## Fe7InN2 in Fm-3m
r²SCAN, with independent particles results
film's extinction coefficient k at 193 nm: 2.23
film's refractive index n at 193 nm: 1.41
thickness for an optical density of 3 at 193 nm: 49 nm

## BaHg2Sn2 in P4/nmm, (001) surface
r2SCAN results
work function: 4.09 eV

## Ba2MnReO6 in Fm-3m
r²SCAN, with independent particles results
film's extinction coefficient k at 193 nm: 0.54
film's refractive index n at 193 nm: 2.01

## Ag2CdSnTe4 in I-4, temperature: 300
Boltzmann equation in r²SCAN+rVV10 results
mean lattice thermal conductivity at 300 K by the Boltzmann equation in r2SCAN: 1.08 W/(m K)
lattice thermal conductivity in its worst direction at 300 K by the Boltzmann equation in r2SCAN: 1.07 W/(m K)
ratio of the best direction's lattice thermal conductivity to the worst's at 300 K by the Boltzmann equation in r2SCAN: 1.04
mean width of the phonons, as a share of their frequency, at 300 K by the Boltzmann equation in r2SCAN: 5.50 %
share of the lattice thermal conductivity that is tunnelling between modes at 300 K by the Boltzmann equation in r2SCAN: 9.00 %

## beta-VTeO4 in P21/c
r²SCAN+DMFT at 600 K with no U on the anions, paramagnetic, at long wavelengths results
long-wave refractive index by DMFT: 2.28

## CeAg2Si2 in I4/mmm
r2SCAN results
density: 7.10 g/cm³
energy above competing phases: -15 meV/atom
cohesive energy: 4.26 eV/atom
states at Fermi level: 0.28 per eV per atom

## chalcopyrite MgSiAs2
r2SCAN results
lattice thermal conductivity in its best direction at 300 K by the Boltzmann equation in r2SCAN: 21.49 W/(m K)

## RhSbSe in P213
r2SCAN results
bulk modulus: 123 GPa

## InGaAsP in R3m, temperature: 600, bands: hse06, carriers: holes, doping: 19
strained cells' levels (r²SCAN, without spin-orbit coupling) results
holes' deformation potential: 3.3 eV

## chalcopyrite BeSiP2
r2SCAN results
density: 2.47 g/cm³
energy above competing phases: -156 meV/atom

## CuV2O6 in P-1
HSE06 results
calculated band gap: 3.32 eV

## Zr3Cu4Si2 in P-62m
r2SCAN results
net moment: 0.00 μB/atom

## Ba3Hf2O7 in I4/mmm
G₀W₀@r²SCAN (with r²SCAN's spin-orbit coupling added) results
calculated least direct gap by G0W0 with spin-orbit coupling: 5.72 eV
calculated excess of the least direct gap over the band gap by G0W0 with spin-orbit coupling: 0.05 eV

## Ca3Co2O6 in R-3c
r2SCAN results
remark: the magnetic order is undecided
magnetisation: 0.38 T
lead of parallel spins over the best other order: 0.0 meV per magnetic atom
measured: saturation moment per atom = 0.4364 μB (Ca3Co2O6-type chain structure, magnetization)

## Cs2Pt3Se4 in Fmmm, (001) surface
r2SCAN results
ionization energy: 3.50 eV

## Sr3Ge2O7 in I4/mmm, temperature: 300
Boltzmann equation in r²SCAN results
mean lattice thermal conductivity in r2SCAN at 300 K: 7.79 W/(m K)
lattice thermal conductivity in its worst direction at 300 K by the Boltzmann equation in r2SCAN: 5.17 W/(m K)
ratio of the best direction's lattice thermal conductivity to the worst's at 300 K by the Boltzmann equation in r2SCAN: 1.76
mean width of the phonons, as a share of their frequency, at 300 K by the Boltzmann equation in r2SCAN: 2.50 %
share of the lattice thermal conductivity that is tunnelling between modes at 300 K by the Boltzmann equation in r2SCAN: 6.95 %